Computed values

At the WC level, ordered Mg0.25Cd0.75Se [Amm2] shows a calculated E_g of 0.73 eV.

According to DFT (LDA), VTi4CN4 [Immm] (ε_biax = -0.5% in the (001) plane) has a calculated E_g of 0.00 eV.

According to LAK, BiInS2 [P3m1] has a calculated E_g of 1.26 eV.

Experiment gives SrS (Fm-3m) a band gap of 4.1 eV. At the HSE06@PBE level, rock-salt SrS [Fm-3m] shows a calculated E_g of 3.57 eV.

At the AM05 level, NbWHf2O8 [Pm] shows a calculated E_g of 0.00 eV.

At the DFT (LDA) level, HgPb2S2Te [P3m1] shows a calculated E_g of 0.00 eV.

At the GW (G₀W₀@PBE) level, fluorite-type SrF2 (ε_biax = +1% in the (110) plane) shows a calculated E_g of 10.12 eV.

According to HSE06@PBE, Ge2BiSbS5 [Cm] (uniaxial [001] strain of -1%) has a calculated E_g of 0.65 eV.

According to DFT-PBE, SnHf3O8 [P-43m] (10 GPa) has a calculated E_g of 4.29 eV.

At the BLYP level, Sn2GeSeTe2 [P-3m1] (ε_biax = +0.8% in the (0001) plane) shows a calculated E_g of 0.40 eV.

According to rVV10, CdSn3O4 [P4mm] (in the unit cell of Sn3MgO4) has a calculated E_g of 0.34 eV.

According to WC, FeNiSi2 [P21] has a calculated E_g of 0.00 eV.

In the lab, unstrained CdS (hexagonal, P63mc) shows a band gap of 2.42 eV. According to DFT-PBEsol, wurtzite CdS [P63mc] (+3% uniaxial strain along [11-20]) has a calculated E_g of 1.02 eV.

At the DFT-PBEsol level, ordered Hf0.25Zr0.25Ti0.5Si [Pmmm] (10 GPa) shows a calculated E_g of 0.00 eV.

As measured, GeO2 (P3221) has a band gap of 6.6 eV (hexagonal, quartz type). At the DFT-HSE06 level, hexagonal GeO2 shows a calculated E_g of 5.35 eV.

According to WC, BiInAu4 [P-6m2] has a calculated E_g of 0.00 eV.